1. SbCrF7 (space group P21/m): PBE+U net magnetization 0.0 Bohr magnetons per atom
2. InFe3 (space group Pm-3m): DFT (PBE) net magnetization 1.8 Bohr magnetons per atom
3. MnVZrSc (space group Pmmm), +6.75% shear strain between [100] and [010]: DFT-LDA (remark: not the ground state) net magnetization 0.8 Bohr magnetons per atom
4. 1T-FeCl2, on the lattice of FeBr2: DFT (PBE) net magnetization 1.3 Bohr magnetons per atom; vs experiment: unstrained FeCl2 (R-3m): saturation moment per atom 1.467 μB (single crystal, in a saturating field, 4.2 K, saturation magnetisation above the metamagnetic transition)